{"formula": "ordered Sn0.5Si0.5O2", "sg": "Pnc2, orthorhombic", "xc": "AM05", "volume [Å³ per atom]": 10}
{"formula": "Sn3SSeTe", "sg": "P3m1, trigonal", "case": "on the lattice of Pb3SSeTe", "xc": "LDA", "mean distance to the nearest neighbour [Å]": 2.926, "mean distance from the Sn site to its 6 nearest neighbours [Å]": 3.049}
{"formula": "HfTaSe4", "case": "sheet, -3% biaxial strain in its plane", "xc": "PET-OMat-S (machine-learned potential)", "energy relative to the unstrained cell [meV/atom]": 18.97, "mean in-plane stress, positive in tension [N/m]": -2.774}
{"formula": "gallium telluride", "case": "sheet, +1.5% biaxial strain in its plane", "xc": "r²SCAN", "electron affinity [eV]": 3.8}
{"formula": "wurtzite zinc oxide", "sg": "P63mc, hexagonal", "case": "+1% uniaxial strain along [11-20]", "xc": "WC", "theoretical smallest direct gap [eV]": 0.578, "experimental value": "unstrained ZnO (P63mc): band gap = 3.4 eV (298 K)"}
{"formula": "B5P3As2", "sg": "R3m, rhombohedral", "xc": "SCAN", "volume [Å³ per atom]": 12}
{"formula": "TaW2Si6", "sg": "C2/m, monoclinic", "xc": "r²SCAN", "density of states within about 0.2 eV of the Fermi level [states/eV per atom]": 0.227}
{"formula": "PtCuAl4", "sg": "P4/mmm", "xc": "EAM (force field)", "volume [Å³ per atom]": 17}
{"formula": "ordered Mg0.5Zn0.5O", "sg": "P-6m2, hexagonal", "case": "+1.6% uniaxial strain along [0001]", "xc": "revPBE+D3(BJ)", "energy relative to the unstrained cell [meV/atom]": 1.805, "uniaxial stress, positive in tension [GPa]": 3.253}
{"formula": "RbAgS", "sg": "P4/nmm", "xc": "HSE06+D3(BJ)", "theoretical smallest direct gap [eV]": 1.769}
{"formula": "LaAl2Ge2", "sg": "P-3m1, trigonal", "case": "-0.75% biaxial strain in the (0001) plane", "xc": "PBEsol", "volume [Å³ per atom]": 22, "experimental value": "unstrained LaAl2Ge2 (P-3m1): volume = 22.43 Å³/atom (diffraction)"}
{"formula": "rock-salt VC", "sg": "Fm-3m", "case": "at 20 GPa", "xc": "optB88-vdW", "volume [Å³ per atom]": 9, "experimental value": "VC (Fm-3m) at ambient pressure: volume = 9.14 Å³/atom (diffraction)"}
{"formula": "ordered Sn0.5Ge0.25Si0.25O2", "sg": "Cmmm, orthorhombic", "case": "+1.5% uniaxial strain along [010], other dimensions held", "xc": "PBEsol", "energy relative to the unstrained cell [meV/atom]": 2.956, "uniaxial stress, positive in tension [GPa]": 6.491}
{"formula": "ordered In0.5Al0.5P0.5As0.5", "sg": "P3m1, trigonal", "case": "+1% biaxial strain in the (0001) plane", "xc": "LDA", "energy relative to the unstrained cell [meV/atom]": 2.292, "mean in-plane stress, positive in tension [GPa]": 1.510}
{"formula": "zirconium diselenide", "sg": "P42/nmc, tetragonal", "xc": "PBEsol", "volume [Å³ per atom]": 23}
{"formula": "A15 Nb3Ga", "xc": "PBEsol", "density [g/cm³]": 8.630, "mean distance to the nearest neighbour [Å]": 2.635, "lattice constant a [Å]": 5.118, "mean distance from the Nb site to its 14 nearest neighbours [Å]": 2.974, "experimental value": "a = 5.17 Å (arc-melted, annealed)"}